* monoclinic NbSb₃O₁₀ (#8): DFT (r2SCAN) (remark: doubtful: it includes the strain energy of another functional's geometry) energy of formation -1.8 eV per atom
* monoclinic AgCuI₂ (#11): PET-OMat-S+D3(BJ) (machine-learned potential) energy of formation -0.3 eV per atom
* ScTiB4 (Immm): revPBE (remark: doubtful: it includes the strain energy of another functional's geometry) energy of formation -0.9 eV per atom
* cubic Ca₆SiGeN₂ (#225): DFT-LDA energy of formation -0.9 eV per atom
* rhombohedral NaAg₃Ta₂Sb₂O₁₂ (#146): DFT (PBEsol) (remark: doubtful: it includes the strain energy of another functional's geometry) energy of formation -1.7 eV per atom
* m-gallium telluride, sheet, 1-layer slab: r2SCAN+D3(BJ) energy of formation -0.4 eV per atom
* monoclinic Sn₂SSe₂Te (#6): rev-vdW-DF2 energy of formation -0.3 eV per atom
* trigonal C₂As₂Te (#164): PET-OMAD-S (machine-learned potential) (remark: doubtful: it includes the strain energy of another functional's geometry) energy of formation 0.9 eV per atom
* Heusler Ru2TiSn (Fm-3m): r2SCAN+rVV10 (remark: doubtful: it includes the strain energy of another functional's geometry) energy of formation -0.7 eV per atom
* trigonal HfZr₃Se₈ (#164): PET-OMAD-S+D3(BJ) (machine-learned potential) energy of formation -1.3 eV per atom
* SiGe (P1): LAK (remark: doubtful: it includes the strain energy of another functional's geometry) energy of formation 0.3 eV per atom
* C54 titanium digermanide (#70): DFT (PBE) energy of formation -0.4 eV per atom
* BiSb3Se2Te4 (Cm): PET-OMat-S (machine-learned potential) (remark: doubtful: it includes the strain energy of another functional's geometry) energy of formation -0.2 eV per atom
* monoclinic Ga₄N₃Cl₃ (#8), sheet, 1-layer slab: MACE-MPA-0+D3(BJ) (machine-learned potential) energy of formation -0.6 eV per atom
* monoclinic Mo₂S₃Se (#11): PET-MAD-S 1.6+D3(BJ) (machine-learned potential) energy of formation -1.0 eV per atom
* tetragonal hafnium titanate (#109): DFT (PBEsol) energy of formation -3.4 eV per atom [measured: HfTiO4 (orthorhombic alpha-PbO2 type, disordered, Pbcn): formation enthalpy = -2034 kJ/mol (powder, 298 K, oxide-melt solution calorimetry with tabulated oxide enthalpies)]